Computed values

[HSE06 hybrid DFT] NiCaGe(100) slab [P4/nmm, no. 129], 12.4 Å thin film: theoretical band-gap energy = 0.0 eV
[HSE06 hybrid DFT] PtRhScY(110) slab [P4mm, no. 99], 4.7 Å thin film: theoretical band-gap energy = 0.0 eV
[PBE0@PBE] In3AlP2As2 [Cmm2]: theoretical band-gap energy = 2.0 eV
[DFT (PBEsol)] SnPtLu(101̄0) slab [P6̄2m, no. 189], 12.8 Å thin film: theoretical band-gap energy = 0.0 eV
[MGGAC] PtTa [P4/mmm, no. 123]: theoretical band-gap energy = 0.0 eV; vs lab value: PtTa (phase not stated): band gap 0 eV (a metal, no gap)
[r2SCAN meta-GGA] Fe₄Mo(110) slab [I4/m, no. 87], 9.0 Å thin film (remark: doubtful): theoretical band-gap energy = 0.0 eV
[BEEF-vdW] Zr2Pd2Au [Cmcm], (001) surface, 9.7 Å film: theoretical band-gap energy = 0.0 eV
[HSE06 hybrid DFT] NiMoNb₂(110) slab [P4/mmm, no. 123], 4.5 Å thin film: theoretical band-gap energy = 0.0 eV
[HSE06 hybrid DFT] Pt4NiCu5 [C2/m]: theoretical band-gap energy = 0.0 eV
[mBEEF] MnV₂Ti [Immm, no. 71]: theoretical band-gap energy = 0.0 eV
[HISS] Ga₂Au₈Sc(001) slab [C2/m, no. 12], 13.0 Å thin film: theoretical band-gap energy = 0.0 eV
[HSE06 hybrid DFT] Ca2Ni [Cmcm], (001) surface, 6.0 Å film: theoretical band-gap energy = 0.0 eV
[HSE06 hybrid DFT] Sn₃Ni₃Au [Cm, no. 8]: theoretical band-gap energy = 0.0 eV
[HSE06 hybrid DFT] SrScIn, (100) film, about 7 Å thick (on the ordered crystal's own axes), with Mg for the outermost In: theoretical band-gap energy = 0.0 eV
[HSE03] Sn₆Au₃Ni₂Co(100) slab [C2/m, no. 12], 6.3 Å thin film: theoretical band-gap energy = 0.0 eV
[optB86b-vdW] Y2Pt6Si [R-3m]: theoretical band-gap energy = 0.0 eV
[HSE06 hybrid DFT] WCo₂Si₂ [I4/mmm, no. 139]: theoretical band-gap energy = 0.0 eV
[BLYP] Pd₄Pt₄Mg [I4/mmm, no. 139]: theoretical band-gap energy = 0.0 eV
[HSE06 hybrid DFT] ZrTe2 [C2/m], (001) surface, 14.5 Å film: theoretical band-gap energy = 0.0 eV
[HSE06 hybrid DFT] BiSrO₂Br [P2₁/m, no. 11]: theoretical band-gap energy = 4.6 eV
[HSE06 hybrid DFT] Zr₃Hf₅N₈O₄ [Imm2, no. 44]: theoretical band-gap energy = 2.9 eV
[HSE06 hybrid DFT] SbVO₄ [P2₁/c, no. 14] (remark: not the ground state; doubtful): theoretical band-gap energy = 1.8 eV
[HSEsol+SOC] AlTl₂NaF₆(110) slab [Fm3̄m, no. 225], 5.9 Å thin film: theoretical band-gap energy = 5.3 eV
[HISS] RhHfSi, (100)-oriented slab, around 13 angstroms thick, outermost hafnium swapped out for niobium: theoretical band-gap energy = 0.0 eV
[HISS] InYSe₂(112̄0) slab [R3m, no. 160], 8.1 Å thin film: theoretical band-gap energy = 2.2 eV
[r2SCAN meta-GGA] AuV₅(100) slab [Cmmm, no. 65], 6.5 Å thin film: theoretical band-gap energy = 0.0 eV
[HISS] Pd6Al5 [Immm]: theoretical band-gap energy = 0.0 eV
[DFT (PBEsol)] In₂SrI₄(100) slab [C2/m, no. 12], 12.2 Å thin film: theoretical band-gap energy = 2.3 eV
[DFT (PBEsol)] Mo₄W₂Nb [Fmmm, no. 69]: theoretical band-gap energy = 0.0 eV
[HSE12s] NiFe₂Mn [P3m1, no. 156]: theoretical band-gap energy = 0.0 eV
[DFT-LDA] Bi2O2BrI [P4mm]: theoretical band-gap energy = 1.3 eV; vs lab value: Bi2O2BrI (alloy, P4/nmm): band gap 1.86 eV (optical absorption edge)
[r2SCAN meta-GGA] WV₂, (101̄0)-oriented slab, ~11 Å slab cut parallel to {211} of the cubic parent structure, with Nb occupying the outermost V sites: theoretical band-gap energy = 0.0 eV